DFT results

DFT (r2SCAN) predicts that Ta3Te2Se4 (Cm) (remark: doubtful: it includes the strain energy of another functional's geometry) has a ΔHf of -0.74 eV atom⁻¹. DFT (r2SCAN) predicts that Mg substituting for Sr in SrRu2O6 (P-31m) (12.5% Mg) (remark: doubtful: the cells may differ in a second way, such as a distortion that only some of them made, so their differences needn't come from the stated change) has a lattice parameter along the a axis of 5.250 Å, a lattice parameter c of 5.084 Å and a volumetric strain based on volume per atom of -0.604 %. In experiments on Gd2O3 (C2/m), the optical gap is 5.1 eV (roughly, at an unstated temperature, by electron energy-loss spectroscopy, on a thinned polycrystal). PBE0 gives Eu substituting for Gd (site 2 of 3) in monoclinic Gd2O3 (C2/m) (1 in 12) (remark: doubtful) a calculated widest DOS gap near the Fermi level EF of 4.180 eV. DFT (PBEsol) gives Sr substituting for Y in YB4 (P4/mbm) (1 in 8) a substitution energy E_sub of 1.52 eV. optB86b-vdW predicts that La3Pd (Cmcm) has an electronic DOS in a window of about ±0.4 eV centered on the Fermi energy of 1.370 states/eV per atom. HISS predicts that a nanosheet of ZrVSe4 (P2/m) (2 layers) has an electronic DOS in a window of about ±0.2 eV centered on the Fermi energy of 0.275 states/eV per atom, a DOS spin polarization near EF of 48.46 % and a maximum site-projected spin moment of 1.870 Bohr magnetons. DFT (r2SCAN) predicts that a (110) slab of V8Co (I4/mmm) (6.2 Å film) has a vacuum work function of 4.92 eV. PET-OMat-S (machine-learned potential) gives LaY3Ru4Pb4Si4 (Cm) a mean atomic volume of 21.7 Å³/atom.